Within SevenNet-l3i5 (machine-learned potential), RhCoAu2 (C2/m) is found to have a modulus of rigidity (Hill average) of 39.62 GPa, an E_Hill of 110.8 GPa, a Poisson's ratio (Hill) of 0.399, a longitudinal acoustic velocity (polycrystalline average) of 3.988 km s⁻¹, a polycrystalline shear wave velocity of 1.635 km s⁻¹ and a Debye temperature (elastic) of 220.7 K.

Within DFT-PBEsol, In2Si2O7 (C2/m) (-1.2% uniaxial strain along [100]) is found to have a lattice parameter a of 6.554 Å, a unit-cell edge length b of 8.691 Å, a lattice parameter c of 4.751 Å, a calculated density of 5.000 g/cm3, a mean nearest-neighbor separation of 1.723 Å and a distance from silicon to the closest atom in its first coordination shell of 1.616 Å. When In2Si2O7 (C2/m) is measured, a = 6.626, b = 8.604, c = 4.707 Å (single crystal, 300 K, single-crystal X-ray diffraction, on the paper's own axes). When unstrained In2Si2O7 (C2/m) is measured, the density is 5112 kg/m³.

Co2PdSi6 (P-3m1) was studied in DFT (r2SCAN), where its density of states within about 0.2 eV of the Fermi energy equals 0.244 states/eV per atom.

Within DFT-PBEsol, LiH (Fm-3m) is found to have a calculated density of 0.842 g/cm3, a mean nearest-neighbor separation of 1.986 Å, a lattice parameter a of 3.973 Å and a mean distance between the hydrogen site and the 6 closest atoms of 1.986 Å. Experimentally, LiH (Fm-3m) has a density of 0.78 g/cm³ (relative density) and a = 4.085 Å (rock salt, X-ray diffraction).